Computed values

crystal; space group; case; functional; remark; result; lab value
MgAgBi; F-43m, cubic; (110) facet, d_slab = 16.4 Å; r2SCAN meta-GGA; -; "mean distance to the nearest neighbour 2.823 Å; distance between the film's outermost nuclei 14.66 Å; shortest distance between two atoms 2.674 Å"; -
In5AlP5Sb; P3m1, trigonal; neutral In_{P} (site 2 of 5), periodic cell with 48 atoms; GGA-PBEsol; -; "net spin moment of the cell 0.066 μB; largest spin moment on one atom 0.013 μB"; -
Ta2BSe2; R-3m, rhombohedral; freestanding sheet, number of layers: 2; r2SCAN+D3(BJ); -; "mean distance to the nearest neighbour 2.418 Å; height between the outermost atoms 14.90 Å; mean spacing of the layers 9.003 Å"; -
Ti3GaCN; P-3m1, trigonal; neutral V_{Ti} (next to 3 N), periodic cell with 48 atoms; DFT-LDA; -; density of states within about 0.4 eV of the Fermi level 0.384 states/eV per atom; -
Rb2N3I; P4/mbm, tetragonal; Se_{N} (5-fold site), 1 in every 12 substituted; r2SCAN meta-GGA; -; "computed widest gap near the Fermi level 2.617 eV; computed gap between filled and empty levels 0.414 eV"; -
Mn2PtNi9; Cmmm; -; r2SCAN meta-GGA; -; formation energy -0.16 eV per atom; -
KSrSb; P6_3/mmc, hexagonal; Ca_{K}, 1 in every 16 substituted; HSE06 hybrid DFT; -; "computed widest gap near the Fermi level 0.718 eV; computed gap between filled and empty levels 0.000 eV"; -
Ba2SeH2; P-3m1; (10-11) surface, 6.9 Å film; SCAN+rVV10; -; electron affinity 1.43 eV; -
Y2Sc2Ag7Hg; P1, triclinic; -; PET-OMat-S (machine-learned potential); doubtful: the cell and its end members may not have kept one structure; energy of mixing from YScAg4 and YScHg4 in the C2/m structure -6.422 meV/atom; -
Cu2RhSe4; P2/m, monoclinic; -; r2SCAN meta-GGA; -; "lattice constant a 5.993 Å; lattice constant b 3.837 Å; lattice constant c 6.374 Å"; -
Ta2V3Ni; R-3m, rhombohedral; neutral Vac_{V}, periodic cell with 24 atoms; HSE06 hybrid DFT; -; density of states within about 0.4 eV of the Fermi level 0.774 states/eV per atom; -
MoIr2Co; Amm2, orthorhombic; neutral V_{Co}, periodic cell with 32 atoms; GGA-PBEsol; doubtful: the cells may be in different spin or electronic states, so their differences needn't come from the stated change; "spin polarisation near the Fermi level 1.24 %; net spin moment of the cell 1.492 μB; largest spin moment on one atom 0.586 μB"; -
Mg2HgZnS4; I-42m; -; GGA-PBEsol; -; "hole mass (harmonic mean over directions) 0.436 m_e; shear modulus (Hill average) 20.49 GPa; Young's modulus (Hill average) 55.45 GPa; elastic constant C11 79.99 GPa; elastic constant C12 56.58 GPa"; -
NbGe; -; (001) thin film, roughly 10 Å in thickness, outermost Nb sites occupied by Ti; HSE06 hybrid DFT; -; work function 3.99 eV; -
V2W; P-3m1, trigonal; (10-10) facet, d_slab = 11.0 Å; HSE06 hybrid DFT; -; computed band gap 0.00 eV; -
CrPdAs; Pnma; (010) surface, 7.5 Å film; mBEEF; -; magnetic moment 1.14 μB per atom; -
Ru2CoCuAl4; -; (110) thin film, roughly 8 Å in thickness, outermost Al sites occupied by Ir; GGA-PBEsol; -; "density of states within about 0.2 eV of the Fermi level 0.874 states/eV per atom; spin polarisation near the Fermi level -15.46 %; largest spin moment on one atom 1.232 μB"; -
MnPt3Cu; Cmcm; -; PBEsol+DMFT; not the ground state; "largest lasting moment of a d shell in the paramagnet 3.865 μB; largest instantaneous moment of a d shell 3.984 μB"; -
NiCu2Si; I-4m2; -; r2SCAN meta-GGA; -; "lattice constant a 3.613 Å; lattice constant c 6.825 Å"; -
L10 FeNi; P4/mmm, tetragonal; (110) facet, d_slab = 8.7 Å; GGA-PBEsol; -; "density of states within about 0.2 eV of the Fermi level 0.879 states/eV per atom; spin polarisation near the Fermi level -58.29 %; largest spin moment on one atom 2.902 μB"; -
KInTe2; I4/mcm, tetragonal; -; r2SCAN meta-GGA; -; volume 35.2 Å³ per atom; volume 33.53 Å³/atom (diffraction)
Cr3Mn3O8; C2/m, monoclinic; neutral V_{Cr} (site 2 of 2), 28-atom cell, μ_i = μ_i(pure element); r2SCAN+rVV10; "not the ground state; doubtful: it includes the strain energy of another functional's geometry"; formation energy 4.96 eV; -
chrome carbide; Cmcm, orthorhombic; W_{Cr} (site 1 of 2), 1 in every 18 substituted; vdW-DF-cx; -; density of states within about 0.4 eV of the Fermi level 0.771 states/eV per atom; -
Ta4Nb3V; P4/mmm; Mo substituting for Nb (14-fold site), 1 in 12; HSE03; -; density of states within about 0.4 eV of the Fermi level 1.211 states/eV per atom; -